SrB6 (strontium boride) (Pm-3m), -0.8% [110] uniaxial strain | DFT-PBEsol | lowest optical phonon at the zone centre (negative if imaginary): 157.1 cm⁻¹
TaMoW2 (F-43m) | rev-vdW-DF2 | lowest optical phonon at the zone centre (negative if imaginary): 170.3 cm⁻¹
ordered PtGe0.5Si0.5 (P2_1/m) | DFT-PBE | lowest optical phonon at the zone centre (negative if imaginary): 29.25 cm⁻¹
TiTaC2 (P4/mmm) | DFT-PBEsol | lowest optical phonon at the zone centre (negative if imaginary): 241.0 cm⁻¹
Y2TaPO8 (Cm) | MACE-MPA-0 (machine-learned potential) | lowest optical phonon at the zone centre (negative if imaginary): -445.4 cm⁻¹
ZrO2 (zirconium(IV) oxide) (P4_2/nmc) | DFT-r2SCAN (remark: doubtful: two programs disagree under PBEsol) | lowest optical phonon at the zone centre (negative if imaginary): 102.1 cm⁻¹
Re2MoO9 (Cmmm) | MACE-MPA-0 (machine-learned potential) | lowest optical phonon at the zone centre (negative if imaginary): -93.29 cm⁻¹
half-Heusler TiPtSn (F-43m) | DFT-PBE | lowest optical phonon at the zone centre (negative if imaginary): 176.2 cm⁻¹ | mean electronic relative permittivity: 20.64 | long-wavelength refractive index (mean over directions): 4.543 | birefringence (extraordinary less ordinary index): 0.000
WN (tungsten mononitride) (P6_3/mmc) | DFT-PBE | lowest optical phonon at the zone centre (negative if imaginary): 76.17 cm⁻¹
B2 RuAl (Pm-3m), +1.2% biaxial strain in the (001) plane | DFT-PBE | lowest optical phonon at the zone centre (negative if imaginary): 294.9 cm⁻¹
TiPtSi (Pnma) | DFT-PBE | lowest optical phonon at the zone centre (negative if imaginary): 73.48 cm⁻¹
MgHfO3 (magnesium hafnate) (Cmce) | SevenNet-0 (machine-learned potential) | lowest optical phonon at the zone centre (negative if imaginary): 96.56 cm⁻¹
alpha-lithium aluminium oxide, (0001) biaxial strain, ε∥ = +1%, ε⊥ = 0 | DFT-PBEsol | lowest optical phonon at the zone centre (negative if imaginary): 244.7 cm⁻¹ | mean electronic relative permittivity: 3.129
ScNbO4 (P-4m2) | SevenNet-l3i5 (machine-learned potential) | lowest optical phonon at the zone centre (negative if imaginary): -166.7 cm⁻¹
cubic perovskite potassium metaniobate, +1.2% [111] uniaxial strain | DFT-PBEsol | lowest optical phonon at the zone centre (negative if imaginary): -199.6 cm⁻¹ | mean electronic relative permittivity: 6.501 | long-wavelength refractive index (mean over directions): 2.550 | birefringence (extraordinary less ordinary index): 0.008; vs expt.: unstrained KNbO3 (Amm2): refractive index 2.33 (at 633 nm); unstrained KNbO3 (Pm-3m): electronic permittivity 4.69; unstrained KNbO3 (orthorhombic, Amm2): size of the birefringence 0.1323 (single crystal, at 1064 nm)
PtFeNi2 (R3m) | EAM (force field) | lowest optical phonon at the zone centre (negative if imaginary): 61.66 cm⁻¹
ordered Ge0.375Si0.625 (Cm) | DFT (LDA) | lowest optical phonon at the zone centre (negative if imaginary): 75.76 cm⁻¹
HfOS (hafnium oxysulfide) (P2_13) | PET-MAD-S 1.6 (machine-learned potential) | lowest optical phonon at the zone centre (negative if imaginary): 107.3 cm⁻¹
rocksalt lanthanum monoantimonide (Fm-3m), -1% (001) biaxial strain | PET-OMat-S (machine-learned potential) | lowest optical phonon at the zone centre (negative if imaginary): 103.7 cm⁻¹
SnSSe, nanosheet, same cell size and shape as WSSe | PET-OMAD-S (machine-learned potential) | lowest optical phonon at the zone centre (negative if imaginary): 72.71 cm⁻¹
rock-salt RbBr (Fm-3m), +2% biaxial strain in the (001) plane | DFT-PBE | lowest optical phonon at the zone centre (negative if imaginary): 63.59 cm⁻¹ | mean electronic relative permittivity: 2.421 | long-wavelength refractive index (mean over directions): 1.556 | birefringence (extraordinary less ordinary index): 0.007; vs expt.: unstrained RbBr (Fm-3m): electronic permittivity 2.34 (298 K), refractive index 1.553 (single crystal, at 589 nm, 298 K)
ordered CsCl0.5Br0.5 (P4/mmm) | DFT-PBEsol | lowest optical phonon at the zone centre (negative if imaginary): 38.86 cm⁻¹
TaSi (P6_3/mmc), under an applied pressure of 4.5 GPa | DFT-r2SCAN | lowest optical phonon at the zone centre (negative if imaginary): 72.38 cm⁻¹
Ni3Ag3Sn2 (P-4m2) | PET-OMat-S (machine-learned potential) | lowest optical phonon at the zone centre (negative if imaginary): 44.03 cm⁻¹